Compound  Space group  Case  Theory  Remark  Result  experimental value
W₃ReS₅Se₃  P3m1  -  r²SCAN+D3(BJ)  -  E_f -0.70 eV/atom  -
PbCdTe₂  Fd3̄m  -  DFT-PBEsol  doubtful: the gap is so narrow that the bands may be crossed or inverted  calculated energy band gap 0.05 eV  -
Na₂ZnO₂  Ibam  -  DFT-PBE  -  lowest zone-center optical phonon frequency (negative if imaginary) -69.51 cm⁻¹; one-third of the trace of the high-frequency dielectric tensor 3.627; directionally averaged long-wavelength refractive index 1.905  -
CsCl-type BePd  -  -  PW91  -  density of states within about 0.2 eV of the Fermi energy 0.402 states/eV per atom; ⟨v_F⟩ 5.708 10⁵ m/s  -
CrNbC₂  P4/mmm  -  DFT-PBE  -  volume per atom 10.3 Å3/atom  -
Al2Cu  P-3m1  -  EAM (force field)  doubtful: it relaxed to a cell whose proportions differ from the given one's by over 8%  lowest zone-center optical phonon frequency (negative if imaginary) 104.1 cm⁻¹  -
2H-AlP  -  on the lattice of GaP  DFT-PBE  without LO-TO splitting  maximum zone-center phonon frequency (no LO-TO splitting) 426 cm⁻¹  -
AgP2BiSe6  -  sheet, -1.5% biaxial strain in its plane  PW91  doubtful  valence band maximum below the vacuum level 5.73 eV  -
ordered Sn₀.₁₂₅Si₀.₃₇₅Ge₀.₅  Cm  -0.8% biaxial strain in the (001) plane  PET-MAD-S 1.6 (machine-learned potential)  -  total energy per atom referenced to zero strain 1.315 meV atom⁻¹; average of the two in-plane principal stresses (tension taken as positive) -1.195 GPa  -
Hf₄CrN₅  I4/m  -3% biaxial strain in the (001) plane  MACE-MPA-0 (machine-learned potential)  -  total energy per atom referenced to zero strain 33.80 meV atom⁻¹; average of the two in-plane principal stresses (tension taken as positive) -18.17 GPa  -
ordered Hf₀.₅Zr₀.₅NCl  -  2D sheet  DFT-PBE  doubtful  conduction band minimum below the vacuum level 4.66 eV  -
Ga-I  -  +3.6% biaxial strain in the (100) plane, other dimensions held  DFT-PBE  -  calculated energy band gap 0.00 eV  unstrained Ga (Cmce): band gap = 0 eV (a metal, no gap)